Calculated properties

Q: What does r2SCAN give for cubic Ra₂BaPoO₆ in Fm3̄m, #225?
A: The high-frequency dielectric constant ε∞ (r2SCAN) is 4.10.

Task: estimate the r2SCAN result for hexagonal MoFeP in P6̄2m, #189.
Answer: atomic volume 12.2 Å3/atom

Q: What does r2SCAN give for hexagonal Ni₃Tl₂S₂ in P6₃mc, #186?
A: The atomic volume is 20.4 Å3/atom.

Task: estimate the r2SCAN result for trigonal V₂O₅ in P3̄m1, #164.
Answer: atomic volume 19.2 Å3/atom
Measurements on V2O5 (Pmmn) find a volume of 12.91 Å³/atom (diffraction).

Q: What does r2SCAN give for T′-Pr₂CuO₄?
A: The formation energy is -2.81 eV/atom.

Task: estimate the HISS result for monoclinic Cs₂SrSn₄ in P2₁/m, #11.
Answer: HISS-predicted energy gap 1.26 eV and offset of the lowest direct gap above the band gap calculated with HISS 0.22 eV

Q: What does HSE06+D3 give for orthorhombic AgSbS₂ in Fdd2, #43?
A: The formation energy is -0.24 eV/atom.
In the lab, AgSbS2 (phase not stated) shows a formation enthalpy of -103 kJ/mol (298 K, EMF).

Task: estimate the r2SCAN result for orthorhombic ZrSb₂ in Pnnm, #58.
Answer: atomic volume 24.8 Å3/atom
When it is measured, the volume is 24.13 Å³/atom (diffraction).